First-principles data

Within vdW-DF3-opt1, Ti<sub>2</sub>ZrBa<sub>3</sub>O<sub>9</sub> (#65) (P = 6 GPa) (remark: doubtful) is found to have a hole eff. mass (directional harmonic avg.) of 1.324 m₀.

Cs2ReF6 (P-3m1) was studied in B3LYP, where its largest on-site spin moment equals 1.548 μ_B.

Within PET-OMat-S (machine-learned potential), Mg2PbSnSe4 (P2/m) is found to have an E<sub>f</sub> of -0.83 eV atom⁻¹.

Within DFT (PBEsol), MnIrP (P-62m) is found to have a stiffness matrix element C13 of 157.3 GPa, a stiffness matrix element C33 of 296.3 GPa, a stiffness matrix element C44 of 83.32 GPa, a largest on-site spin moment of 3.039 μ_B, a VRH Poisson's ratio of 0.348 and a longitudinal acoustic velocity (polycrystalline average) of 5.322 km/s.

Within PET-OMat-S (machine-learned potential), Ag<sub>2</sub>CaBaAs<sub>2</sub> (#164) is found to have an E<sub>f</sub> of -0.77 eV atom⁻¹.

Within hybrid DFT (HSE06), kesterite Cu2ZnSiS4 (with the lattice vectors of Cu2ZnGeS4) is found to have a stiffness matrix element C13 of 52.50 GPa, a stiffness matrix element C33 of 101.2 GPa, a stiffness matrix element C44 of 48.38 GPa, a VRH Poisson's ratio of 0.273, a longitudinal acoustic velocity (polycrystalline average) of 5.467 km/s and a shear sound speed (polycrystalline) of 3.056 km/s.

Fe7Pt (Cmmm) was studied in DFT (PBEsol), where its volume per atom equals 11.7 Å^3/atom.

PdNbSi (#62) ((010) in-plane biaxial strain of -2.4%) was studied in DFT (PBEsol) (remark: doubtful: the average over energy may be far from the value at the Fermi level itself, and can even change the other way), where its electronic DOS in a window of about ±0.4 eV centered on the Fermi energy equals 0.570 states/eV per atom.

Within DFT (PBEsol), CoRu<sub>7</sub>W<sub>2</sub> (#156) is found to have a total magnetic moment per atom of 0.04 μB per atom.

vacancy-ordered double perovskite cesium hexabromoplatinate(IV) (#225) was studied in DFT (PBEsol), where its calculated min. direct gap equals 1.295 eV. As measured, it has an optical gap of 1.88 eV (powder).

C<sub>6</sub>H<sub>14</sub>F<sub>2</sub>N<sub>2</sub>O<sub>10</sub>Sn<sub>2</sub> (#2) (P = 3 GPa) was studied in TASK (remark: doubtful), where its effective mass of electrons equals 3.06 m₀.

Within vdW-DF-cx, Ca3V2O7 (I4/mmm) is found to have an electronic DOS in a window of about ±0.4 eV centered on the Fermi energy of 0.286 states/eV per atom.

Within DFT (PBEsol), Cu<sub>3</sub>Mg<sub>2</sub>Ba (#123) is found to have an E<sub>f</sub> of 0.07 eV atom⁻¹.

Within SCAN, AuYO<sub>2</sub> (#194) (+3% uniaxial strain parallel to [11-20]) is found to have an effective mass of electrons of 0.40 m₀.

Within PBEsol+DMFT, CrMo<sub>2</sub>Zr<sub>2</sub>C<sub>5</sub> (#160) (-1% uniaxial strain parallel to [0001]) is found to have a maximum PM-phase persistent d-shell moment of 1.481 μ_B and a largest unscreened (instantaneous) d-shell local moment of 2.324 μ_B.

Within DFT (PBEsol), GaTa<sub>3</sub>C<sub>2</sub> (#194) is found to have an E<sub>f</sub> of -0.63 eV atom⁻¹.

Within DFT (PBEsol), Ca2AuO2I (R-3m) (+1.5% biaxial strain in the (10-10) plane) is found to have an E<sub>onset</sub> (α = 10 μm⁻¹) of 3.125 eV, a reflectivity R(λ = 589 nm) of 17.84 %, a RI at 589 nm of 2.462, a 589 nm extinction coefficient of 0.000, a RI at 193 nm of 2.257 and a 193 nm extinction coefficient of 1.542.

CoW<sub>5</sub>Ta<sub>6</sub> (#71) was studied in EAM (force field), where its lowest ω<sub>opt</sub>(Γ) (< 0 if imaginary) equals 64.40 cm^-1.

Sr2AsBr (R-3m, rhombohedral) (with the lattice vectors of Sr2AsCl) was studied in HISS, where its effective mass of electrons equals 0.40 m₀.

AlIn<sub>3</sub>P<sub>3</sub>As (#156) ((0001) in-plane biaxial strain of -1.5%) was studied in DFT (r2SCAN), where its volume per atom equals 24.4 Å^3/atom.

Within DFT (r2SCAN), Zn<sub>2</sub>CuCdO<sub>4</sub> (#10) (P = 8 GPa) is found to have a volume per atom of 10.2 Å^3/atom.

Ag<sub>3</sub>Hf (#221) (using the VAg<sub>3</sub> cell parameters) was studied in DFT (r2SCAN), where its mean nearest-neighbour (NN) spacing equals 2.904 angstrom and its average nearest-neighbor distance at the 12-coordinate Hf site equals 2.904 angstrom.

InAl<sub>3</sub>P<sub>4</sub>S<sub>12</sub>Se<sub>4</sub> (#1) was studied in Hartree-Fock, where its calculated min. direct gap equals 9.716 eV.

Within SCAN+rVV10, Ti5Pt4NiGe5 (R3m) (at 3 GPa) is found to have a calculated min. direct gap of 1.328 eV.